orthorhombic CaFeO8V3 in Cmc21 was studied in r²SCAN, where its max. atomic spin moment ms equals 4.100 Bohr magnetons.
Within PBEsol, monoclinic Co2GeNi2Si3 in Pm is found to have a density of states within about 0.2 eV of the Fermi energy of 0.345 states/eV per atom.
MnAgAl2 in P4/mmm (on the lattice of MnNiAl2) was studied in r²SCAN, where its net magnetic moment μ equals 0.36 Bohr magnetons per atom.
rhombohedral LiSbTe2 in R3m was studied in PET-OMat-S (machine-learned potential), where its ΔEf equals -0.35 eV/atom.
Within GW (G0W0@PBE), half-Heusler CoSbTi (uniaxial strain ∥ [110]: -2.4%) is found to have a calculated electronic band gap of 1.35 eV.
CuAu-ordered In0.5Ga0.5Sb was studied in PBEsol, where its ΔE (vs. P3m1 phase) equals -6.51 meV/atom.
A freestanding sheet of SSeTi was studied in GFN1-xTB (tight binding) (remark: doubtful: so small a gap may close between the k-points), where its calculated electronic band gap equals 0.07 eV.
Within r²SCAN, monoclinic ordered HgS0.8Se0.2 in Cm (remark: doubtful) is found to have a ΔEf of -0.20 eV/atom.
Within LDA, cubic Mo6NiRu in Pm-3 is found to have a density of states within about 0.2 eV of the Fermi energy of 1.288 states/eV per atom.
When CSi (R3m) is measured, the volume is 10.36 Å³/atom (diffraction). Within PBE, monoclinic CSi in Pm is found to have a volume per atom of 10.6 Å3/atom.
Within PET-OMAD-S+D3(BJ) (machine-learned potential), MgZn3O4 in P3m1 (+1.6% uniaxial strain along [1-100], other dimensions held) is found to have an E_strain of 1.818 meV/atom and a σ (uniaxial, tension positive) of 3.133 GPa.
orthorhombic Br3Cs2I3Sn in Fmm2 was studied in PET-MAD-S 1.6+D3(BJ) (machine-learned potential), where its volume per atom equals 39.3 Å3/atom.